DFT results

Within DFT-PBEsol, LuO<sub>8</sub>ScTa<sub>2</sub> in I-4m2, #119 is found to have a volume of 13.4 Å3/atom.
Cs3RbPd2Te4 in C2 was studied in PET-OMat-S (machine-learned potential), where its volume equals 38.9 Å3/atom.
Within r2SCAN-L, C15 Co<sub>2</sub>Nb (+1% axial strain in the [111] direction) is found to have a volume of 12.6 Å3/atom. As measured, unstrained Co2Nb (Fd-3m) has a volume of 12.95 Å³/atom (diffraction).
BeLi<sub>2</sub>SnTe<sub>4</sub> in I-4, #82 was studied in DFT-r2SCAN, where its volume equals 29.8 Å3/atom.
AlRu<sub>3</sub>Ta<sub>4</sub> in P4/mmm, #123 was studied in PET-OMAD-S (machine-learned potential), where its volume equals 15.8 Å3/atom.
As<sub>3</sub>Ga<sub>2</sub>In<sub>2</sub>N in Cm, #8 was studied in GFN1-xTB (tight binding), where its volume equals 21.7 Å3/atom.
Ge<sub>2</sub>LaMn<sub>2</sub>N in Cmmm, #65 (ε<sub>biax</sub> = -2% in the (001) plane) was studied in DFT-PBEsol, where its volume equals 14.3 Å3/atom.
LaLuS<sub>3</sub> in Pnma, #62 was studied in DFT-HSE06, where its volume equals 24.4 Å3/atom.
PSr in C2/m, #12 was studied in DFT-r2SCAN, where its volume equals 26.6 Å3/atom. When PSr (P-62m) is measured, the volume is 28.14 Å³/atom (diffraction).
Within rMS-RPBEl, InPt<sub>2</sub>Zn in Pmm2, #25 is found to have a volume of 16.0 Å3/atom.
Within HSEsol+SOC, As<sub>2</sub>BaCa in P-6m2, #187 is found to have a volume of 30.5 Å3/atom.
Ca<sub>2</sub>H<sub>6</sub>Mg in P-3m1, #164 was studied in DFT-PBEsol, where its volume equals 10.1 Å3/atom.
Within mBEEF, AgGeHf in P-6m2, #187 is found to have a volume of 17.4 Å3/atom.
Within DFT-PBEsol, Cu<sub>4</sub>KNb<sub>2</sub>S<sub>8</sub>Tl in Pm, #6 is found to have a volume of 22.5 Å3/atom.
Within PET-OMAD-S (machine-learned potential), Mg4SnSe2Te3 in R3m is found to have a volume of 24.5 Å3/atom.
Within DFT-PBEsol, tetragonal perovskite BTO (ε<sub>biax</sub> = -2.4% in the (110) plane) is found to have a volume of 12.2 Å3/atom. In experiments on unstrained BaTiO3 (P4mm), the volume is 12.85 Å³/atom (diffraction).
α-tantalum hemicarbide (ε<sub>biax</sub> = -0.8% in the (11-20) plane) was studied in DFT-r2SCAN, where its volume equals 13.7 Å3/atom. As measured, unstrained Ta2C (P-3m1) has a volume of 13.77 Å³/atom (293 K, diffraction).
Within PET-OMAD-S (machine-learned potential), Al<sub>2</sub>NbRu<sub>4</sub>Ti in P4/mmm, #123 is found to have a volume of 14.0 Å3/atom.
Within HSE03, palladium tetrafluoride in Fdd2, #43 (remark: doubtful) is found to have a volume of 13.1 Å3/atom. When it is measured, the volume is 12.57 Å³/atom (diffraction).
Within r2SCAN+D3(BJ)-ATM, BaNbO<sub>6</sub>ScSr in Cm, #8 is found to have a volume of 13.5 Å3/atom.
Al<sub>3</sub>AuGe<sub>2</sub>Y<sub>3</sub> in P-62m, #189 was studied in optB88-vdW, where its volume equals 20.5 Å3/atom.
LaPRh in I4<sub>1</sub>md, #109 was studied in HISS+SOC, where its volume equals 20.2 Å3/atom.
rhombohedral perovskite lanthanum chromium oxide was studied in DFT-r2SCAN (remark: not the ground state), where its volume equals 11.8 Å3/atom. When it is measured, the volume is 11.79 Å³/atom (diffraction).
Al<sub>5</sub>GaN<sub>5</sub>Sb in R3, #146 was studied in PET-OMAD-S (machine-learned potential), where its volume equals 12.9 Å3/atom.